* monoclinic AlGa3N4 in Pm, monoclinic, -2.25% biaxial strain in the (001) plane: PBE theoretical lowest direct band-gap energy E_dir 2.364 eV [experimental value: AlGa3N4 (alloy, P63mc): band gap = 3.95 eV (film, 106 nm, 300 K, spectroscopic ellipsometry)]
* monoclinic Ge2BiSb3Te8 in Cm, monoclinic, at 3 GPa: PBE longest Bi bond length in the first coordination shell 3.244 Å, relative change in volume ΔV/V_0 -6.492 %
* tetragonal NiAl5Ta2Ti2 in P4mm, tetragonal: PBEsol density of states within about 0.2 eV of the Fermi energy 0.597 states/eV per atom
* tetragonal PbLi2NP in P4/mmm, tetragonal: PET-OMAD-S (machine-learned potential) mean atomic volume 15.2 Å³ per atom
* CoTiSn in P63/mmc, +1% biaxial strain in the (10-10) plane: PBE lattice parameter c 5.588 Å, density 7.869 g cm⁻³, mean NN distance 2.635 Å, d_min(Co–first shell) 2.556 Å, longest Co bond length in the first coordination shell 2.945 Å, out-of-plane strain ε_⊥ for the (10-10) orientation -1.011 %
* CoPt2RuSi4 in Pm, at 6 GPa: LDA (VWN) net magnetization 0.00 μ_B/atom
* ScInN2 in C2/m, +1.5% shear strain between [001] and [010]: LDA strain energy per atom 0.972 meV atom⁻¹, shear stress τ 1.781 GPa
* B2 CsCl, +0.5% biaxial strain in the (001) plane: PBE0 theoretical energy band gap 7.02 eV [experimental value: unstrained CsCl (Pm-3m): band gap = 8.2 eV]
* ReWNbS6, isolated sheet, +2.4% biaxial strain in its plane: HSE06@PBE theoretical lowest direct band-gap energy E_dir 1.697 eV
* cubic Ge5SiN8 in F-43m, cubic, +1.5% uniaxial strain along [111]: PBE+D3(BJ) effective mass of electrons 0.37 mₑ
* trigonal Zr4SSe6Te in P3m1, trigonal: r²SCAN density of states within about 0.4 eV of the Fermi energy 0.119 states/eV per atom
* NaLiIr2O4 in P2/m: HSE06@PBE theoretical lowest direct band-gap energy E_dir 3.027 eV
* ScNbSn4 in F222: PET-OMAD-S (machine-learned potential) polycrystalline shear modulus in the Voigt-Reuss-Hill approximation 49.30 GPa, VRH Young's modulus 125.3 GPa
* orthorhombic Co2TaZr2Si3 in Cmc21, orthorhombic: PET-OMat-S (machine-learned potential) lowest zone-center optical phonon frequency (negative if imaginary) 74.49 cm⁻¹
* rhombohedral V2Ti3CN4 in R-3m, rhombohedral: WC theoretical energy band gap 0.00 eV
* cubic RuSi2 in Fm-3m, cubic: PET-MAD-S 1.6 (machine-learned potential) (remark: without LO-TO splitting) top zone-centre optical mode 255 cm⁻¹